Calculated properties

Pt3SSe5 (P3m1, trigonal) / HSEsol / calculated E_g: 0.00 eV
GeSeSnTe (Pmn21, orthorhombic) / GW (G₀W₀@PBE) / calculated E_g: 0.38 eV
spinel CdCr2S4 (Fd-3m), +2.25% biaxial strain in the (001) plane / r2SCAN meta-GGA / calculated E_g: 1.34 eV [measured: unstrained CdCr2S4 (Fd-3m): optical gap 1.57 eV (optical absorption edge at room temperature)]
SiO2 (P6222), +1% uniaxial strain along [11-20] / PBE0@PBE / calculated E_g: 8.12 eV [measured: unstrained SiO2 (phase not stated): band gap 9.0 eV (indirect)]
AlAsInP (Pmm2, orthorhombic) / HSE06@PBE / calculated E_g: 1.56 eV
CdI2-type hafnium diselenide, -1.6% [11-20] uniaxial strain / HSE06@PBE / calculated E_g: 0.83 eV [measured: unstrained HfSe2 (P-3m1): band gap 1.31 eV (20 K, transmittance and thermoreflectance)]
zinc telluride (P63mc, hexagonal) / DFT (PBEsol) / calculated E_g: 1.28 eV [measured: ZnTe (phase not stated): band gap 2.25 eV (direct, mainly room-temperature values)]
AlGaN6Sc4 (P4/nmm, tetragonal), (100)-plane biaxial strain: +1.5%, cell clamped out of plane / DFT (PBEsol) / calculated E_g: 0.21 eV